Task: estimate the PET-OMAD-S (machine-learned potential) result for Ti3VSi3Ge [Pm, monoclinic].
Answer: bulk modulus 131 GPa

Task: estimate the PW91 result for Cu8Ni3Co [Pm-3m, cubic].
Answer: calculated bandgap 0.00 eV

Q: What does DFT (LDA) give for AlFe2Mn [R-3m, rhombohedral]?
A: The unit-cell parameter a is 3.924 Å, the c-axis lattice parameter is 9.575 Å, the density is 7.552 g/cm^3, the mean distance to the closest neighbouring atom is 2.393 Å, the shortest Fe–X distance (X in the first shell) is 2.392 Å and the first-shell Fe bond distance (max.) is 2.403 Å.

Q: What does DFT-PBEsol give for ZnSiPAs [R3m, rhombohedral] (-1% biaxial strain in the (0001) plane) (remark: doubtful: it includes the strain energy of another functional's geometry)?
A: The E(ε) − E(0) is -3.360 meV atom⁻¹.

Experimentally, BeK4P2 (R-3m) has a volume of 32.36 Å³/atom (diffraction).
Task: estimate the PET-OMat-S (machine-learned potential) result for BeK4P2 [R-3m, rhombohedral].
Answer: cell volume per atom 32.7 A^3/atom

Task: estimate the GFN1-xTB (tight binding) result for a 2D sheet of MoSSe (+1% biaxial strain in its plane).
Answer: calculated bandgap 1.08 eV

Q: What does GFN1-xTB (tight binding) give for Si7C [P-43m, cubic] (-4.5% biaxial strain in the (001) plane, other dimensions held)?
A: The density of states N(E) averaged over approximately E_F ± 0.2 eV is 0.202 states/eV per atom, the E(ε) − E(0) is 63.57 meV atom⁻¹ and the average in-plane normal stress (+ tensile, − compressive) is -13.13 GPa.

Q: What does MACE-MPA-0 (machine-learned potential) give for Sn4SSeTe2 [C2/m, monoclinic]?
A: The polycrystalline shear modulus in the Voigt-Reuss-Hill approximation is 20.06 GPa and the Young's modulus E in the Hill approximation is 52.10 GPa.